Simulation summary

We ran DFT-r2SCAN on Fe$_5$Cr$_3$ (Cmmm) (biaxially strained by +2% in the (001) plane) (remark: doubtful) and found that its density of electronic states g(E) within roughly 0.2 eV on either side of the Fermi level is 1.025 states/eV per atom, its spin polarization P close to the Fermi level is -38.02 % and its largest atomic spin magnetic moment is 2.486 μ_B. We ran TASK on AuIn$_4$Sb$_5$ (R$\bar{3}$m) (remark: doubtful) and found that its density of electronic states g(E) within roughly 0.2 eV on either side of the Fermi level is 0.464 states/eV per atom. When Cs2PbF6 (Fm-3m) (on the lattice of Cs2SnF6) is calculated with evGW@r2SCAN, the calculated direct gap E$_g$,dir is 8.605 eV. We ran rigid-ion Morse (force field) on ZrSrO$_3$ (Cmcm) (pressure: 5 GPa) and found that its V/N is 13.7 Å³/atom. As measured, ZrSrO3 (Pnma) at ambient pressure has a volume of 13.79 Å³/atom (diffraction). We ran HSE06+D3 on C$_{14}$H$_8$O$_2$ (P2$_1$/c) (pressure: 1 GPa) and found that its V/N is 9.1 Å³/atom. As measured, C14H8O2 (P21/c) at ambient pressure has a volume of 9.81 Å³/atom (197 K, diffraction). When ZnMgPb$_2$Te$_4$ (Pm) is calculated with DFT-PBEsol, the heat of formation is -0.35 eV/atom. When Al$_2$CoSO$_8$ (Cmmm) (biaxially strained by +1.6% in the (001) plane, cell otherwise fixed) is calculated with DFT-HSE06, the average nearest-neighbor distance ⟨d$_{NN}$⟩ is 1.725 Å, the shortest Al nearest-neighbour distance is 1.818 Å and the distance from Al to its farthest first-shell neighbor is 2.057 Å. When NiSi (Pmmn) is calculated with DFT-PBEsol, the density of electronic states g(E) within roughly 0.2 eV on either side of the Fermi level is 0.277 states/eV per atom and the mean magnitude of the group velocity on the Fermi surface is 5.918 10⁵ m/s. When V$_2$MgCaO$_7$ (C2) is calculated with DFT-HSE06, the average Mg-site bond length (6 nearest neighbors) is 2.126 Å. We ran PET-OMAD-S (machine-learned potential) on V$_2$Mg$_2$O$_7$ (P$\bar{1}$) (biaxially strained by -3% in the (001) plane) and found that its elastic strain energy is 11.37 meV/atom and its half-trace of the in-plane stress tensor (compression negative) is -4.877 GPa. We ran vdW-DF-C09 on SrY2F8 (P4/mmm) and found that its C$_{33}$ is 103.7 GPa, its C$_{44}$ is 28.24 GPa, its isotropic Poisson ratio (VRH) is 0.275, its polycrystalline longitudinal sound velocity is 5.405 km s⁻¹, its transverse sound velocity v$_t$ of the polycrystalline aggregate is 3.012 km s⁻¹ and its θ$_D$ from the mean sound velocity is 403.3 K. We ran r2SCAN+D3(BJ) on SnHf$_2$S$_5$Te (P3m1) (biaxially strained by +4.5% in the (0001) plane, cell otherwise fixed) and found that its average nearest-neighbor distance ⟨d$_{NN}$⟩ is 2.626 Å, its shortest S nearest-neighbour distance is 2.548 Å and its distance from S to its farthest first-shell neighbor is 2.628 Å.